CoLi<sub>2</sub>MnP<sub>2</sub> (space group P-4m2, #115) / DFT-PBE (remark: doubtful) / DOS near E<sub>F</sub> (about ±0.4 eV): 0.519 states/eV per atom
Bi<sub>2</sub>LuPt<sub>2</sub>Sc (space group R3m, #160), (11-20) slab, 7.0-Å-thick slab / DFT-r2SCAN (remark: doubtful) / electron work function: 3.96 eV
NiAs-type PtSb (space group P63/mmc) / DFT-PBE / E<sub>form</sub>: -0.41 eV atom⁻¹ [lab value: formation enthalpy -105 kJ/mol (298.15 K, direct synthesis calorimetry)]
GeSi<sub>7</sub> (space group Cmm2, #35), (0 1 0) slab, H-capped slab of thickness 19.0 Å / DFT-PBEsol / electron affinity (EA): 4.02 eV
AsIn<sub>3</sub>PSb (space group P3m1, #156), (11-20) slab, 8.7-Å-thick slab / HSEsol / calculated minimum direct energy gap: 1.507 eV
GeSi<sub>11</sub> (space group Cm, #8), Ga<sub>Si</sub> center (site 3 of 11), 1-in-33 replacement / optB88-vdW / calculated width of the largest electronic gap close to E<sub>F</sub>: 0.388 eV / calculated E<sub>LUMO</sub> − E<sub>HOMO</sub>: 0.000 eV
RuCoNiAl6 (space group P3m1), (11-20) surface, 4.0 Å film / DFT-PBEsol / mean NN distance: 2.347 angstrom / z<sub>max</sub> − z<sub>min</sub> of the slab's atomic positions: 2.230 angstrom / minimum atomic pair distance r<sub>min</sub>: 2.296 angstrom
tetragonal BCr / DFT-PBEsol / calculated bandgap energy: 0.00 eV [lab value: BCr (orthorhombic, Bf type, Cmcm): band gap 0 eV (metallic, no gap)]
HfSiO4 (space group I41/amd) / DFT-PBE (remark: doubtful) / electron effective mass m*: 3.55 m0
CoAg2Cu (space group P4mm), (110) surface, 3.8 Å film / DFT-PBEsol / γ<sub>surf</sub>: 1.41 J m-2
MgO, (001) thin film, film thickness ~8 Å / DFT-HSE06 / calculated minimum direct energy gap: 4.960 eV
Al<sub>2</sub>Ga<sub>2</sub>InSb<sub>5</sub> (space group R3m, #160), (11-20) slab, 6.7-Å-thick slab / PBE+D3 / calculated minimum direct energy gap: 0.395 eV
MnFe2Co (space group P4mm), (110) surface, 5.9 Å film / DFT-r2SCAN / net magnetization: 2.67 μB per atom
stannite Cu2CdSnS4 (space group I-42m) / DFT-PBEsol / lattice parameter along the a axis: 5.536 angstrom / unit-cell edge length c: 10.84 angstrom [lab value: a = 5.581 Å (tetragonal)]
AsTi (space group P6<sub>3</sub>/mmc, #194), (11-20) slab, 9.1-Å-thick slab / PW91 / electron work function: 4.12 eV
CrF<sub>2</sub> (space group P2<sub>1</sub>/c, #14), (0 0 1) slab, 7.1-Å-thick slab / DFT-PBE / electron work function: 4.59 eV
CoFe<sub>2</sub>Ni<sub>2</sub>Pt<sub>3</sub> (space group Fmm2, #42) / PET-OMat-S (machine-learned potential) / V/N: 13.1 Å^3/atom
Cd<sub>3</sub>PbSe<sub>4</sub> (space group Pm-3m, #221) / PET-OMAD-S (machine-learned potential) / E<sub>form</sub>: -0.45 eV atom⁻¹
MnP<sub>2</sub>S<sub>6</sub>Sn, 2D slab / DFT-HSE06 / net magnetization: 0.50 μB per atom
Pb<sub>5</sub>S<sub>4</sub>Se<sub>2</sub>Sn (space group Cmmm, #65) / DFT-PBE / E<sub>form</sub>: -0.54 eV atom⁻¹
HfSeTe (space group P3m1) / PET-MAD-S 1.6 (machine-learned potential) (remark: doubtful: it includes the strain energy of another functional's geometry) / E<sub>form</sub>: -1.25 eV atom⁻¹
ScGaN2 (space group R-3m), Mg substituting for Ga, 1 in 7 / DFT-PBE / lattice parameter along the a axis: 3.147 angstrom / unit-cell edge length c: 14.99 angstrom / ⟨d<sub>NN</sub>⟩ (dopant site, 6-fold coordination): 2.225 angstrom / relative variation of the volume per atom: 0.579 %
Se<sub>2</sub>W, 2D slab / DFT-PBEsol / IP: 5.13 eV
Bi<sub>3</sub>SbTe<sub>6</sub> (space group Cm, #8), 2D slab, 3 layers thick / PBEsol+D3 (remark: doubtful) / IP: 4.87 eV
Cu (space group Fm-3m), (110) surface, 6.2 Å film / MEAM (force field) / γ<sub>surf</sub>: 1.41 J m-2 [lab value: Cu (Fm-3m): mean surface energy 1.65 J/m²]
Al<sub>3</sub>GaN<sub>6</sub>Sc<sub>2</sub> (space group C2/m, #12) / HSE03 / calculated bandgap energy: 2.80 eV
zincblende CdS, (1 1 0) slab, 12.4-Å-thick slab / PET-OMat-S (machine-learned potential) / γ<sub>surf</sub>: 0.35 J m-2
F<sub>4</sub>MnNi (space group Cmmm, #65), V<sub>F</sub><sup>0</sup> center (next to 1 Mn and 2 Ni), supercell of 24 atoms / DFT-PBEsol (remark: not the ground state) / mean radial displacement of the defect's first coordination shell (positive outward): 0.045 angstrom / largest atomic shift in the host crystal: 0.162 angstrom
PtAuSn8 (space group C222) / DFT-r2SCAN (remark: doubtful: it includes the strain energy of another functional's geometry) / E<sub>form</sub>: -0.09 eV atom⁻¹
beta-Ge<sub>3</sub>N<sub>4</sub> (space group P6<sub>3</sub>/m, #176), V<sub>N</sub><sup>0</sup> center (site 2 of 2), supercell of 28 atoms / PBE+D3 (remark: doubtful: the moment doesn't fit the electron count, so bands are partly filled on this k-mesh) / total magnetization of the cell: 0.554 μ_B / max. atomic spin moment m<sub>s</sub>: 0.121 μ_B
AlGe<sub>2</sub>InMn<sub>2</sub> (space group P4mm, #99) / DFT-PBE / lattice parameter along the a axis: 4.007 angstrom / unit-cell edge length c: 6.117 angstrom
CuTi (space group Pnma, #62), (1 0 0) slab, 5.2-Å-thick slab / EAM (force field) / γ<sub>surf</sub>: 1.63 J m-2